Task: estimate the r2SCAN result for wolframite-type MgWO4 [P2/c] (+1.6% biaxial strain in the (100) plane).
Answer: computed band gap 3.58 eV
In the lab, unstrained MgWO4 (P2/c) shows a band gap of 4.95 eV (77 K, excitation threshold of thermally stimulated luminescence).

Task: estimate the r2SCAN result for monoclinic ordered Ag2Se0.5Te0.5 [Pc].
Answer: lattice constant a 7.807 Å, lattice constant b 4.458 Å, lattice constant c 8.966 Å, density 8.095 g/cm³, mean distance to the nearest neighbour 2.760 Å and β of the conventional cell 123.0 °

Task: estimate the LDA result for orthorhombic Ta2TiSi6 [C222] (-3% axial strain in the [010] direction).
Answer: density of states within about 0.2 eV of the Fermi level 0.221 states/eV per atom, energy relative to the unstrained cell 16.06 meV/atom and uniaxial stress, positive in tension -12.89 GPa

Task: estimate the PBE result for α-GeTe (+1% isotropic strain within the (0001) plane).
Answer: lowest optical phonon at the zone centre (negative if imaginary) 84.18 cm⁻¹

Task: estimate the PBEsol result for trigonal CuLiIBr [P3m1].
Answer: shear modulus (Hill average) 8.89 GPa, Young's modulus (Hill average) 24.16 GPa, elastic constant C11 48.80 GPa, elastic constant C12 27.68 GPa and elastic constant C13 17.97 GPa

Q: What does MACE-MPA-0 (machine-learned potential) give for BaCaSn2O6 [P4/mmm]?
A: The volume is 14.0 Å³/atom.

Q: What does PBE give for monoclinic NbTaAlYO8 [P2] (-1% axial strain in the [010] direction)?
A: The mean electron effective mass is 3.15 m_e.

Q: What does PET-MAD-S 1.6 (machine-learned potential) give for anatase HfO2 [I41/amd]?
A: The volume is 14.0 Å³/atom.
Experimentally, HfO2 (P21/c) has a volume of 11.53 Å³/atom (diffraction).